Simulation summary

- rhombohedral Li7TaO6 [R3], ε_biax = -1.5% in the (11-20) plane: r2SCAN+SOC computed lowest direct band-gap energy E_dir 5.194 eV
- tetragonal Sr2SeH2 [I4/mmm], applied [110]–[001] shear of +4.5%: PBE0 computed lowest direct band-gap energy E_dir 3.974 eV
- wurtzite zinc telluride: MVS computed lowest direct band-gap energy E_dir 2.815 eV; vs measured: ZnTe (P63mc): band gap 2.3 eV (nanostructure, micro-photoluminescence of single nanowires at room temperature)
- rhombohedral CsNbI6 [R-3m]: DD-r2SCANH computed lowest direct band-gap energy E_dir 1.726 eV